Calculated properties

DFT (r2SCAN) run on O6RbSbV2 in I-42m finished: N(E) within ~0.2 eV of EF = 0.354 states/eV per atom, spin polarization near EF = 100 %, largest on-site spin moment = 1.101 μB
rVV10 run on C6H3Cl3 in C2/c, (001) plane strained biaxially by -2.4% finished: mean atomic volume = 13.8 Å³ per atom
DFT-PBEsol run on H4CrO2Cl2 in C2/m, spins up-up-down finished: calculated band gap Eg = 0.82 eV
MACE-MPA-0+D3(BJ) (machine-learned potential) run on Hg2S7Zn5 in I-4m2 finished: formation enthalpy = -0.67 eV atom⁻¹
PET-OMat-S (machine-learned potential) run on AuNi2 in P-3m1 finished: lowest zone-center optical phonon frequency (negative if imaginary) = 78.16 1/cm
HSE06@PBE run on cubic double perovskite Ba2NbO6Y, (001) plane strained biaxially by +0.8% finished: calculated band gap Eg = 4.82 eV [measured: unstrained Ba2NbO6Y (Fm-3m): band gap 3.8 eV (powder, diffuse reflectance)]
r2SCAN+SOC run on B2 AlFe, (111) plane strained biaxially by +1.6% (remark: doubtful: the run may have ended in a false, metastable or unconverged electronic or spin state) finished: N(E) within ~0.2 eV of EF = 1.072 states/eV per atom, largest on-site spin moment = 1.984 μB, maximum absolute m_orb over all atomic sites = 0.066 μB [measured: unstrained AlFe (Pm-3m): ordered moment 0 μB (for Fe)]
rVV10 run on PtS4Ta in P2/m (remark: without LO-TO splitting) finished: maximum zone-center phonon frequency (no LO-TO splitting) = 334 1/cm
PBEsol+DMFT run on CaCoS2O8 in C2/m, +1% uniaxial strain along [100], other dimensions held finished: maximum long-time d-shell magnetic moment in the paramagnetic phase = 2.888 μB, max. instantaneous d moment = 2.908 μB
DFT-PBEsol run on AsBaCaH in P6_3mc finished: harmonic mean of the directional hole effective masses = 1.405 mₑ, Voigt–Reuss–Hill shear modulus = 15.90 GPa, Young's modulus (Voigt–Reuss–Hill average) = 41.11 GPa, elastic stiffness c11 = 62.32 GPa, elastic stiffness c12 = 27.32 GPa
r2SCAN+D3(BJ) run on C5H5NO in P41212, at 4 GPa finished: mean atomic volume = 7.6 Å³ per atom [measured: C5H5NO (P41212) at ambient pressure: volume 9.12 Å³/atom (295 K, diffraction)]
DFT-PBEsol run on GaIr2Ti in I4/mmm, ε_[001] = -1%, uniaxial finished: N(E) within ~0.2 eV of EF = 0.249 states/eV per atom, average Fermi velocity = 7.293 10⁵ m/s, total energy per atom referenced to zero strain = 1.042 meV atom⁻¹, uniaxial normal stress (compression negative) = -2.439 GPa
DFT-PBEsol run on AuPdPtZn in I4/mmm finished: bulk modulus K = 196 GPa
TM run on Nb2S7SeSn2 in P3m1 (remark: doubtful: it includes the strain energy of another functional's geometry) finished: formation enthalpy = -0.78 eV atom⁻¹
DFT (r2SCAN) run on CoIrNi6 in P4/mmm finished: calculated band gap Eg = 0.00 eV
optB88-vdW run on NbP2 in C2/m, +3% biaxial strain in the (001) plane finished: mean atomic volume = 17.0 Å³ per atom
DFT-PBEsol run on Rb2AgCrI6 in P-3m1, spins alternating (10-10) planes finished: largest on-site spin moment = 2.999 μB, energy referenced to the state obtained from a ferromagnetic (FM) initial guess = -4.15 meV per Cr atom
DFT-PBEsol run on MnPtS2 in R-3m finished: calculated band gap Eg = 0.00 eV
PBEsol+DMFT run on RuFeP2 in P21/m finished: maximum long-time d-shell magnetic moment in the paramagnetic phase = 0.302 μB, max. instantaneous d moment = 1.643 μB, quasiparticle mass renormalization = 1.407
PET-OMat-S (machine-learned potential) run on Na2Li2RhO4 in C2/m finished: bulk modulus K = 72 GPa
DFT-PBEsol run on Pb2GeO4 in P21/c finished: formation enthalpy = -1.43 eV atom⁻¹
evGW@r2SCAN run on Ag2O3 in Fdd2, +1% biaxial strain in the (100) plane finished: calculated band gap Eg = 1.53 eV
PET-MAD-S 1.6 (machine-learned potential) run on HgSeSn2Te2 in Imm2 finished: mean atomic volume = 29.6 Å³ per atom
AM05 run on S3Sr in P-42_1m (remark: without LO-TO splitting) finished: maximum zone-center phonon frequency (no LO-TO splitting) = 448 1/cm